Computed values

r²SCAN predicts that trigonal Ti11CrAl6N6 (P31m) has a density of 4.41 g/cm³, an energy above competing phases of 45 meV/atom, a cohesive energy of 5.60 eV/atom and a states at Fermi level of 0.44 per eV per atom.
r²SCAN predicts that trigonal CuHfVO5 (P-3m1) has an energy of formation of -2.40 eV/atom.
r²SCAN predicts that the (100) surface of Cu4Ti3S6 (P21/m) has a surface energy of 0.70 J/m2.
r2SCAN+rVV10 predicts that GaAl2MoTe6 (P1) has a calculated least direct gap of 0.36 eV.
r2SCAN+rVV10 predicts that NbNi3P3 (Cmcm) has a net moment of 0.00 μB/atom.
HSE gives orthorhombic CsFeO2 (P212121) a largest atomic moment of 3.71 μB, a magnetisation of 0.00 T and a lead of parallel spins over the best other order of -342 meV per magnetic atom. Measurements on CsFeO2 (Pbca) find an ordered moment of 3.9 μB (for Fe, neutron powder diffraction).
PBEsol+DMFT at 600 K with a fixed double counting, paramagnetic predicts that rhombohedral NiScGa2S5 (R3m) has a paramagnet's gap by DMFT of 0.0 eV, a mass enhancement by DMFT of 3.92, an electronic heat capacity coefficient γ by DMFT, per formula unit of 17.1 mJ/(mol K²), a largest instantaneous local moment along one axis by DMFT of 1.05 μB and a paramagnet's largest lasting local moment along one axis by DMFT of 0.67 μB.
r²SCAN gives orthorhombic Mn4AlSi3 (Cmcm) a density of 5.47 g/cm³, a cohesive energy of 4.10 eV/atom and a states at Fermi level of 0.441 per eV per atom.
r2SCAN+rVV10 gives monoclinic La4AsO2 (C2/m) (remark: the magnetic order is undecided) a net moment of 0.08 μB/atom.
r2SCAN+U gives orthorhombic Be4NiO5 (Pca21) a largest atomic moment of 1.66 μB, a magnetisation of 0.00 T and a lead of parallel spins over the best other order of -52 meV per magnetic atom.
r2SCAN+rVV10 predicts that tetragonal V2Se (P4/nmm) has a volume of 15.9 Å³/atom.
r²SCAN gives hexagonal BiNbO4 (P63) an energy of formation of -2.13 eV/atom.
DD-r2SCANH predicts that AlPO4 (P6222) has a calculated band gap of 10.41 eV. Experimentally, AlPO4 (phase not stated) has an optical gap of 8.1 eV.
r²SCAN gives tetragonal La6VN (I4mm) an energy of formation of -0.29 eV/atom.
PET-MAD, harmonic, on a structure that the potential relaxed and DFT didn't gives monoclinic Y2Te2S (C2/m) a lowest optical phonon at Γ (negative if imaginary) by a learned potential of 38 cm⁻¹, a highest phonon at Γ without the LO shift by a learned potential of 310 cm⁻¹, a lowest phonon among the waves that double the cell (negative if imaginary) by a learned potential of 25 cm⁻¹, a most imaginary phonon (negative, or 0 if there is none) by a learned potential of 0 cm⁻¹, a top of the phonon spectrum by a learned potential of 323 cm⁻¹ and a mean phonon frequency by a learned potential of 135 cm⁻¹.
r2SCAN+rVV10 predicts that monoclinic LaW2As5 (P21) has a volume of 21.2 Å³/atom.